- tetragonal AgZn (#123): MACE-MPA-0 (machine-learned potential) atomic volume 16.1 Å³ per atom [experiment: AgZn (Pm-3m): volume = 15.72 Å³/atom (diffraction)]
- delafossite CuAlO2 (R-3m): SCAN atomic volume 9.8 Å³ per atom [experiment: volume = 10.04 Å³/atom (diffraction)]
- tetragonal C2La6SiZn (#123): DFT (PBEsol) atomic volume 26.3 Å³ per atom
- Pb3HgO4 (P4/mmm): r²SCAN+rVV10 atomic volume 16.9 Å³ per atom
- thorium brannerite (ThTi2O6), +1% [001] uniaxial strain: DFT (PBEsol) atomic volume 12.8 Å³ per atom [experiment: unstrained ThTi2O6 (C2/m): volume = 12.84 Å³/atom (diffraction)]
- Y5Si3 (P63/mcm), -1.5% uniaxial strain along [0001]: DFT (PBEsol) atomic volume 23.6 Å³ per atom
- Y2GaAlO6 (R3): DFT (PBEsol) atomic volume 10.6 Å³ per atom
- tetragonal AgBiK2Sb2 (#115): PET-MAD-S 1.6 (machine-learned potential) (remark: doubtful: it relaxed to a cell whose proportions differ from the given one's by over 8%) atomic volume 34.9 Å³ per atom
- Rb2InScF6 (Fm-3m): PET-MAD-S 1.6 (machine-learned potential) atomic volume 19.4 Å³ per atom
- hexagonal CoGeMn (#194), ε_biax = -1% in the (0001) plane: DFT (PBEsol) atomic volume 11.6 Å³ per atom
- hexagonal gadolinium trichloride, +1% [0001] uniaxial strain: DFT (PBEsol) atomic volume 23.5 Å³ per atom [experiment: unstrained GdCl3 (P63/m): volume = 24.09 Å³/atom (diffraction)]
- Li2AuAs (Fm-3m): PBE+D4 atomic volume 14.6 Å³ per atom
- orthorhombic NbO6Pb2Ti (#25): PET-MAD-S 1.6 (machine-learned potential) atomic volume 12.8 Å³ per atom
- VW4Ge3Si7 (Cm), -2.4% biaxial strain in the (100) plane: DFT (PBEsol) atomic volume 13.1 Å³ per atom
- trigonal HgPbSSe (#156), pressure: 2 GPa: DFT (PBE) atomic volume 32.0 Å³ per atom
- hexagonal FeNi (#187): PET-OMat-S (machine-learned potential) atomic volume 11.2 Å³ per atom [experiment: FeNi (P4/mmm): volume = 11.49 Å³/atom (diffraction)]
- trigonal Ag3O9Sb2Ta (#164): DFT-LDA atomic volume 11.8 Å³ per atom
- trigonal InN3Sc2 (#164), ε_biax = +1% in the (0001) plane: CHGNet 0.3.0 (machine-learned potential) atomic volume 12.1 Å³ per atom
- rock-salt vanadium(II) oxide (#225), ε_biax = -3% in the (110) plane: DFT (PBEsol) atomic volume 9.0 Å³ per atom [experiment: unstrained VO (Fm-3m): volume = 8.57 Å³/atom (diffraction)]
- tetragonal Ge3LaRh (#107): optB88-vdW atomic volume 20.9 Å³ per atom
- Ni4InGaAl2 (Pmmm): DFT (PBE) atomic volume 13.2 Å³ per atom
- orthorhombic AlAs3Ga2 (#21): PBE+D3(BJ) atomic volume 23.0 Å³ per atom
- orthorhombic trinickel boride (Ni3B) (#62), pressure: 3 GPa: DFT-LDA atomic volume 8.8 Å³ per atom [experiment: Ni3B (Pnma) at ambient pressure: volume = 9.48 Å³/atom (293 K, diffraction)]
- hexagonal Hf3N8Si3 (#174): PET-OMat-S+D3(BJ) (machine-learned potential) atomic volume 13.4 Å³ per atom
- monoclinic AgBr2I2In (#10): PBE+D3(BJ) atomic volume 32.1 Å³ per atom
- monoclinic ordered WS0.75Te1.25 (#6): rev-vdW-DF2 atomic volume 23.9 Å³ per atom
- monoclinic Mo2NbW2 (#8), ε_biax = +2.4% in the (001) plane: DFT (PBE) atomic volume 16.8 Å³ per atom
- tetragonal ordered PbZr0.5Ti0.5O3 (#99): DFT (PBEsol) atomic volume 13.5 Å³ per atom
- tetragonal MoO6Re (#123): DFT (PBE) (remark: doubtful: the cells may differ in a second way, such as a distortion that only some of them made, so their differences needn't come from the stated change) atomic volume 13.7 Å³ per atom
- orthorhombic ordered Al0.5Ga0.5P0.5As0.5 (#26), pressure: 0.5 GPa: PBE+D3 atomic volume 21.9 Å³ per atom
- beta-trisilicon tetranitride, -0.5% [0001] uniaxial strain: GFN1-xTB (tight binding) atomic volume 11.3 Å³ per atom [experiment: unstrained Si3N4 (P63/m): volume = 10.39 Å³/atom (200 K, diffraction)]
- tetragonal P2Pd2Sr (#139): DFT (PBEsol) atomic volume 17.2 Å³ per atom [experiment: volume = 17.48 Å³/atom (diffraction)]